Simulation summary

GLLB-SC gives wurtzite GaN (P6₃mc) (uniaxial strain ε = -0.5% along [112̄0]) a theoretical band gap Eg of 2.89 eV. Experimentally, unstrained GaN (hexagonal, P63mc) has a band gap of 3.4 eV.

DFT-PBEsol gives Ti₃NbAl₂C₂ (P6̄m2) a theoretical band gap Eg of 0.00 eV.

PBE0 gives CaSSe₄ (Pmn2₁) a theoretical band gap Eg of 1.89 eV.

optB88-vdW gives SnGe₇ (Amm2) (+2% [100] uniaxial strain, lateral dimensions fixed) a theoretical band gap Eg of 0.00 eV. Measurements on SnGe7 (alloy, Fd-3m) find a band gap of 0.44 eV (film, 295 K, micro-photoluminescence peak of the direct band-edge emission).

WC gives CdHg3Zn2S6 (P3m1) (remark: doubtful: the gap is so narrow that the bands may be crossed or inverted) a theoretical band gap Eg of 0.08 eV.

HSE06@PBE gives HfZrSe₄ (P4̄m2) (external pressure of 2 GPa) a theoretical band gap Eg of 0.83 eV.

DFT-PBEsol gives PtNi₂GeSi₂ (Pmm2) a theoretical band gap Eg of 0.00 eV.

PBE0@PBE predicts that sinoite (Si₂N₂O) ((010) plane strained biaxially by -4.5%, remaining dimensions unchanged) has a theoretical band gap Eg of 8.01 eV.

DFT-PBEsol predicts that Hf₄CrN₅ (I4/m) (-1% (001) biaxial strain) has a theoretical band gap Eg of 0.00 eV.

PBE+D3(BJ) predicts that zinc-blende CdTe (F-43m) (+1.2% uniaxial strain along [001]) has a theoretical band gap Eg of 0.75 eV. Measurements on unstrained CdTe (F-43m) find a band gap of 1.56 eV (0 K).

DFT-PBEsol gives Ag₂CuSn (Pmm2) ((001) plane strained biaxially by +1.6%, remaining dimensions unchanged) a theoretical band gap Eg of 0.00 eV.

DFT-PBE gives LaRh₂B₂C (I4/mmm) a theoretical band gap Eg of 0.00 eV.

rSCAN gives WReSe₃Te (P3m1) a theoretical band gap Eg of 0.00 eV.

DFT (LDA) predicts that Cd₄S₂SeTe (Pmmm) has a theoretical band gap Eg of 0.00 eV.

B3LYP predicts that alpha-cristobalite-like CO₂ has a theoretical band gap Eg of 9.19 eV.

hybrid DFT (HSE06) predicts that GaIn₂AsSb₂ (P3m1) has a theoretical band gap Eg of 0.00 eV.